First-principles data

LDA predicts that the (11-20) surface of Pb2SSe in R-3m (6.4 Å film) has an electron work function of 4.60 eV.
r2SCAN predicts that the neutral point defect Mg_Cd in MgCdS2 in No. 166 (28-atom cell) has an average outward displacement of the defect's nearest neighbors of -0.062 Å and a displacement d_max of the most displaced host atom of 0.062 Å.
PET-OMAD-S+D3(BJ) (machine-learned potential) gives Sc4In2YGaN8 in Immm a Hill shear modulus of 124.3 GPa, a Hill Young's modulus EH of 307.9 GPa, a highest Gamma-point phonon wavenumber of the calculated cell of 678.1 cm⁻¹ and a mixing enthalpy with respect to Cmmm Sc2InYN4 and Cmmm Sc2InGaN4 of 16.76 meV per atom.
PBEsol gives Ni6In2BiSb in No. 25 a density of states within about 0.4 eV of the Fermi energy of 0.585 states/eV per atom.
PBE predicts that the (11-20) surface of Hf2Zr2N3 in R3m (6.4 Å film) has a surface energy σ of 2.25 J/m2.
PBEsol gives the neutral point defect V_In in InGaAl2Sb4 in No. 156 (32-atom cell, from the pure elements) (remark: doubtful) a ΔEf of 1.67 eV.
LDA gives an isolated sheet of orthorhombic germanium selenide (4 layers) an ionization potential of 4.47 eV. Experiment gives GeSe (orthorhombic (GeS-type, Pnma)) an ionisation energy of 5.47 eV (photoemission).
PBEsol predicts that the neutral point defect V_Sn (next to 6 Se) in Sn3SSe2 in No. 164 (24-atom cell, from the pure elements) (remark: doubtful) has a ΔEf of 1.00 eV.
MACE-MPA-0+D3(BJ) (machine-learned potential) gives the neutral point defect Hg_Ge in Hg2GeO4 in No. 70 (28-atom cell, from the pure elements) a ΔEf of 6.32 eV.
PBEsol predicts that the neutral point defect V_S (next to 3 W) in a sheet of W2MoS6 (27-atom cell, from the pure elements) has a ΔEf of 3.01 eV.
SevenNet-l3i5 (machine-learned potential) gives a (11-20)-oriented WMoN2 surface in No. 156 (7.4 Å film) a surface energy σ of 1.35 J/m2.
PBE predicts that the point defect B_Si (site 3 of 3) in Ge5Si3 in No. 156 (1 in 12) has a calculated largest spacing between adjacent energy levels near the Fermi level of 0.261 eV and a calculated energy gap between occupied and unoccupied states of 0.000 eV.
HSE06 predicts that tetragonal lead titanate has a calculated largest spacing between adjacent energy levels near the Fermi level of 3.222 eV and a calculated energy gap between occupied and unoccupied states of 3.222 eV.
LDA gives IrSbS in No. 31 a B0 of 158 GPa.
optB88-vdW predicts that an isolated sheet of ScSbSeTe2 in No. 160 (1 layer) (remark: doubtful: it includes the strain energy of another functional's geometry) has a formation energy per atom of -0.73 eV atom⁻¹.
MACE-MPA-0 (machine-learned potential) predicts that a (0001)-oriented trigonal tellurium surface (17.9 Å film) (remark: doubtful) has a surface energy σ of 0.27 J/m2.
RPBE+D3(BJ) gives an isolated sheet of 2H-tin disulfide (1 layer) an electron affinity (EA) of 5.38 eV. As measured, SnS2 (P-3m1) has an electron affinity of 4.16 eV (single crystal, 300 K, slight surface contamination, possible band bending, XPS and IPES).
BLYP predicts that the neutral point defect Se_Te in a sheet of InGaSeTe (36-atom cell, from the pure elements) (remark: doubtful: it includes the strain energy of another functional's geometry) has a ΔEf of -0.80 eV.
r2SCAN predicts that Cs4ZnHgCl8 in No. 6 has a calculated energy band gap of 3.59 eV.
r2SCAN gives the neutral point defect V_N (next to 1 Al and 3 B) in AlBN2 in No. 160 (28-atom cell, from the pure elements) (remark: doubtful) a ΔEf of 4.91 eV.
PBEsol predicts that the (010) surface of Pt2GeSi in Pmc21 (12.0 Å film) has an electron work function of 4.71 eV.
PBEsol gives the neutral point defect Al_Sb in Al3PAsSb in No. 8 (54-atom cell, from the pure elements) a ΔEf of 2.34 eV.
LDA gives a sheet of WSSe in R3m (1 layer) an effective mass of electrons of 0.37 m₀.
PBEsol predicts that the (010) surface of Hf2NiCu in Amm2 (6.4 Å film) has a density of states within about 0.2 eV of the Fermi energy of 1.046 states/eV per atom.
RPBE gives Si substituting for Sb in InGaAl2SbAs3 in Pm (1 in 4) (remark: doubtful: it includes the strain energy of another functional's geometry) an energy of substitution of 0.57 eV.
PBEsol gives Na3InCo2O6 in C2/m a polycrystalline transverse sound velocity of 3.652 km s⁻¹ and a ΘD (elastic) of 554.8 K.
LDA+U predicts that an isolated sheet of VCrO2Cl2 in No. 25 (2 layers) (remark: doubtful) has an electron affinity (EA) of 5.53 eV.
PW91 gives a (0001)-oriented β-silicon nitride surface (4.4 Å film) a calculated energy band gap of 1.24 eV. In experiments on bulk Si3N4 (amorphous), the band gap is 5.0 eV (stoichiometric).
PBEsol predicts that a (010)-oriented PtNiGe2 surface in No. 26 (18.2 Å film) has a density of states within about 0.2 eV of the Fermi energy of 0.451 states/eV per atom.
WC gives a (010)-oriented Fe3Co surface in No. 65 (8.1 Å film) a calculated energy band gap of 0.00 eV.
HSE06@PBE predicts that HfSiC2 in No. 186 has a calculated energy band gap of 1.75 eV.
revPBE+D3(BJ) gives Zn4CdS3Se2 in No. 8 a calculated energy band gap of 1.39 eV.